6H-gallium phosphide / r2SCANh / ΔEf -0.55 eV atom⁻¹; vs observed: GaP (cubic, F-43m): formation enthalpy = -102 kJ/mol
ZrPdSn (space group F-43m) / PBEsol, with HSE06's band energies / relative contribution of acoustic modes to the resistivity of holes, to the nearest 5% 25 % / hole momentum relaxation time 73 fs / μp along the axis of maximum hole mobility, from full matrix elements 150 cm²/(V s) / p-type Seebeck coefficient magnitude predicted by that model for 10¹⁸ carriers/cm³ 510 μV K⁻¹ / hole density-of-states effective mass (HSE06 bands) 1.54 m_0 / μ(m*_DOS/m0)^(3/2) for holes 280 cm²/(V s)
Ge2AsTe2 (space group R3m) / HSE06 with spin-orbit coupling / HSE06 band gap including spin-orbit coupling 0.21 eV / HSE06 spin-splitting energy ΔE at the VBM 230 meV / linear-in-k spin-splitting parameter of the valence band edge from HSE06 2.16 eV Å / relative weight of the Rashba component in the HSE06 valence-band-edge spin texture 100 % / HSE06 share of the spin texture along one axis near the VBM 50 % / overall single-axis fraction of the VBM spin texture (HSE06) 50 %
bismuth(III) sulfide (space group P-3m1) / r2SCAN+D4 / volume per atom 26.7 Å3/atom; vs observed: Bi2S3 (Pnma): volume = 25.35 Å³/atom (diffraction)
MnMgF4 (space group Cmmm), temperature: 300 / Boltzmann equation in PET-OMat, on a structure that the potential relaxed and DFT didn't / direction-averaged lattice thermal conductivity at 300 K from the phonon BTE with a machine-learning interatomic potential 9.70 W/m-K / MLIP-BTE lattice thermal conductivity κL in the best-conducting direction at 300 K 13.05 W/m-K / phonon thermal conductivity κph in the direction where it is lowest, from the Boltzmann equation with an ML potential at 300 K 7.34 W/m-K / κL anisotropy (max/min) at 300 K from the phonon BTE with an ML potential 1.78 / average isotopically pure lattice thermal conductivity at 300 K (BTE, machine-learning potential) 9.73 W/m-K / average phonon broadening relative to mode frequency at 300 K from the BTE with a machine-learning force field 2.33 %
GaZn2AgSe4 (space group Pc) / DFT (r2SCAN) / calculated density 5.44 g/cc / E_compound − E_competing phases 16 meV atom⁻¹ / E_coh 3.02 eV atom⁻¹
rock-salt yttrium monotelluride (space group Fm-3m) / DFT (r2SCAN) / magnetic moment per atom 0.00 μB/atom
Li4O2F2 (space group P63/mmc) / rev-vdW-DF2 / volume per atom 8.3 Å3/atom
Rh2TiHfLi2GeSi (space group R3m), temperature: 900, bands: hse06, carriers: holes, doping: 19 / AMSET without the carriers' screening of phonons (r2SCAN's bands fitted to HSE06's, with spin-orbit coupling) / μh (AMSET, 900 K) 8 cm²/(V s) / AMSET hole mobility along the second-best axis at 900 K 8 cm²/(V s) / Fröhlich scattering fraction for holes in the impurity-free crystal at 900 K 91 % / 1/τ_POP (holes, pure crystal, 900 K) 151.6 per ps / AMSET-calculated mobility at 900 K for a hole concentration of 10¹⁹ cm⁻³ 7 cm²/(V s) / AMSET electrical conductivity at 900 K for a hole concentration of 10¹⁹ cm⁻³ 12 S/cm
Heusler LiAg2Sn (space group Fm-3m) / r2SCAN, from the Fermi surface / direction-averaged plasma frequency 7.19 eV
TiSc7N8 (space group Fm-3m) / DFT (r2SCAN) / calculated band gap 0.00 eV
Fe2Ni (space group Immm) / DFT (r2SCAN) / bulk modulus B 187 GPa; vs observed: Fe2Ni (alloy, Fm-3m): bulk modulus = 101.6 GPa (298 K, adiabatic)
TeSe5 (space group P1), (-111) slab / r2SCAN+rVV10 / surface energy 0.23 J m-2
Ga3Mo2Ta7 (space group P42/mmc), (001) slab / DFT (r2SCAN) / WF 4.00 eV
Ag3HgVO4 (space group P1) / HSE06 with spin-orbit coupling where it matters, averaged at 300 K, over all directions / ⟨mh*⟩ (HSE06) 0.89 m_0
ZnHg3S4 (space group Pmn21) / r2SCAN+rVV10 / rigidity modulus 17 GPa / Young modulus 48 GPa
Cu4SiAsSe4 (space group I-4) / r2SCAN, from the optical spectrum / conduction-electron plasma energy 2.30 eV
PdSrO3 (space group Pnma), carriers: electrons / HSE06 with spin-orbit coupling where it matters, over all directions / effective mass of electrons 0.81 m_0
Ni3Rh8 (space group C2/m), (111) surface / DFT (r2SCAN) / surface energy 2.48 J m-2
quartz (silica) (space group P3121), (10-11) slab / DFT (r2SCAN) / ionisation energy 8.32 eV; vs observed: SiO2 (amorphous): ionisation energy = 9.4 eV
sodium lutetium fluoride (space group Pnma) / DFT (r2SCAN) / magnetic moment per atom 0.00 μB/atom
Pt2Re (space group P-3m1), (01-12) slab / r2SCAN+rVV10 / WF 5.07 eV
MoW7Te16 (space group P-6m2), temperature: 300 / r2SCAN+rVV10 / LTC in the direction of easiest heat flow at 300 K from the phonon Boltzmann equation at the r2SCAN level 23.54 W/m-K / κL (avg., isotopically pure, 300 K, r2SCAN-BTE) 16.93 W/m-K / relative weight of four-phonon processes in the scattering of heat-conducting phonons at 300 K (r2SCAN Boltzmann transport) 3.6 % / phonon mean free path at 50% cumulative lattice thermal conductivity at 300 K (BTE, r2SCAN) 183.5 nm / phononic thermal conductivity κph parallel to the crystallographic a axis at 300 K from the BTE at the r2SCAN level 23.54 W/m-K / lattice contribution to the thermal conductivity along b at 300 K (Boltzmann transport, r2SCAN meta-GGA) 23.54 W/m-K
PdBaP2O7 (space group C2/m) / G0W0 with the Bethe-Salpeter equation (from r2SCAN) / calculated optical band gap (G0W0-BSE) 1.60 eV / lowest direct exciton energy (G0W0+BSE) 1.64 eV / calculated binding energy of the exciton associated with the optical gap 2.91 eV